Computed values

With DFT (PBEsol), we obtain for Al2GaPAs2 (space group #71) a volume of 18 A^3/atom.
With r2SCAN meta-GGA, we obtain for In4ZnCa3N4 (space group #107) a volume of 18 A^3/atom.
Calculations on Pd5YMgAsP (space group #99) with MACE-MPA-0 (machine-learned potential) yield a volume of 17 A^3/atom.
With r2SCAN meta-GGA, we obtain for Ta2PbCdO7 (space group #74) a volume of 13 A^3/atom.
Calculations on Ca2NaNSe (space group #123) with DFT (PBEsol) (remark: doubtful: it relaxed to a cell whose proportions differ from the given one's by over 8%) yield a volume of 20 A^3/atom.
Calculations on Mg4Rh3Cu (space group I4/mmm) with r2SCAN meta-GGA yield a volume of 15 A^3/atom.
Calculations on wurtzite-stannite Cu2MgSiS4 with r2SCAN meta-GGA yield a volume of 19 A^3/atom. Experimentally, Cu2MgSiS4 (Pmn21) has a volume of 18.83 Å³/atom (293 K, diffraction).
With MACE-MPA-0 (machine-learned potential), we obtain for Al2SSe2 (space group #44) a volume of 25 A^3/atom.
Calculations on Al4PtCo3 (space group #229) with PET-OMat-S (machine-learned potential) yield a volume of 13 A^3/atom.
With DFT (PBEsol), we obtain for Rb6Li2Ag4Bi3Sb (space group Cm) a volume of 35 A^3/atom.
Calculations on Zn2CdO3 (space group #119) with PET-OMat-S+D3(BJ) (machine-learned potential) yield a volume of 13 A^3/atom.
With r2SCAN meta-GGA, we obtain for hexagonal Pd2Ge (space group #189) a volume of 15 A^3/atom.
Calculations on Pb2SrI2Br4 (space group #6) with r2SCAN+rVV10 yield a volume of 38 A^3/atom.
Calculations on BaSrMgPd (space group R3m) with DFT (PBEsol) yield a volume of 37 A^3/atom.
With r2SCAN meta-GGA, we obtain for Al2In3N2P3 (space group #160) a volume of 19 A^3/atom.
With HSE06+D3, we obtain for Ga3InTe3S (space group #8) a volume of 30 A^3/atom.
Calculations on AlIn2As3 (space group #20) with DFT (PBEsol) yield a volume of 26 A^3/atom.
Calculations on GaAgSr2 (space group #123) with DFT (PBEsol) yield a volume of 28 A^3/atom.
Calculations on SrCaTe4 (space group P4/nbm) with r2SCAN meta-GGA yield a volume of 33 A^3/atom.
With MACE-MPA-0 (machine-learned potential), we obtain for CaMoO4 (space group P2/c) a volume of 13 A^3/atom. Experiment gives CaMoO4 (I41/a) a volume of 12.98 Å³/atom (diffraction).
Calculations on VCoSrBaO6 (space group #216) with PET-OMat-S (machine-learned potential) yield a volume of 12 A^3/atom.
Calculations on Hf3Pb (space group P63/mmc) with SevenNet-0 (machine-learned potential) yield a volume of 23 A^3/atom.
With HSE06 hybrid DFT, we obtain for AuKSe (space group #63) a volume of 32 A^3/atom. In the lab, AuKSe (Cmcm) shows a volume of 29.27 Å³/atom (diffraction).
Calculations on Al6Ag3CuSc2 (space group #187) with DFT (PBEsol) yield a volume of 17 A^3/atom.